When unstrained NbRh3 (Pm-3m) is measured, the volume is 14.34 Å³/atom (diffraction).
Task: estimate the HSE12 result for NbRh3 (Pm-3m) (+3% biaxial strain in the (110) plane).
Answer: V/N 14.8 A^3/atom

Task: estimate the HSE12 result for monoclinic CoPt$_{2}$Ni (P2/m) (+1.2% biaxial strain in the (001) plane).
Answer: V/N 14.0 A^3/atom

Task: estimate the PET-MAD-S 1.6+D3(BJ) (machine-learned potential) result for RbCa2Cl5 (Immm) (at 6 GPa).
Answer: V/N 23.0 A^3/atom

Measurements on TaNi2 (I4/mmm) find a volume of 13.23 Å³/atom (diffraction).
Task: estimate the GGA-PBEsol result for orthorhombic TaNi$_{2}$ (Cmmm).
Answer: V/N 12.7 A^3/atom

Measurements on NbPd3 (I4/mmm) find a volume of 15.01 Å³/atom (diffraction).
Q: What does r²SCAN give for D022 NbPd$_{3}$ (I4/mmm)?
A: The V/N is 15.3 A^3/atom.

Task: estimate the HSE03+SOC result for tetragonal BaZnGa$_{2}$Al (I$\bar{4}$m2) (-2% uniaxial strain along [001]).
Answer: V/N 22.3 A^3/atom

Task: estimate the r2SCAN+rVV10 result for hexagonal BaPdAs (P$\bar{6}$m2).
Answer: V/N 25.8 A^3/atom

Q: What does r²SCAN give for hexagonal RbLiSe (P$\bar{6}$m2)?
A: The V/N is 28.2 A^3/atom.

Q: What does r2SCAN+rVV10 give for Sc2As (P4/nmm)?
A: The V/N is 19.6 A^3/atom.

Task: estimate the r²SCAN result for rhombohedral LiIrS$_{2}$ (R$\bar{3}$m).
Answer: V/N 16.1 A^3/atom

Q: What does MACE-MPA-0 (machine-learned potential) give for In4Al2P3Sb3 (P3m1)?
A: The V/N is 29.1 A^3/atom.

Q: What does rigid-ion Morse (force field) give for orthorhombic ZnGeO$_{3}$ (Amm2) (+1.6% uniaxial strain along [010])?
A: The V/N is 14.1 A^3/atom.

Task: estimate the r2SCAN+D3(BJ) result for K2ThBr6 (P-31m).
Answer: V/N 39.8 A^3/atom

Q: What does GGA-PBEsol give for YScIn2N4 (P4mm) (-2% uniaxial strain along [001])?
A: The V/N is 12.6 A^3/atom.

Experiment gives unstrained IrO2 (P42/mnm) a volume of 10.68 Å³/atom (diffraction).
Q: What does SevenNet-0 (machine-learned potential) give for IrO2 (P42/mnm) (-3% uniaxial strain along [001])?
A: The V/N is 11.0 A^3/atom.

Task: estimate the HSE result for trigonal KLiHgF$_{6}$ (P312).
Answer: V/N 16.5 A^3/atom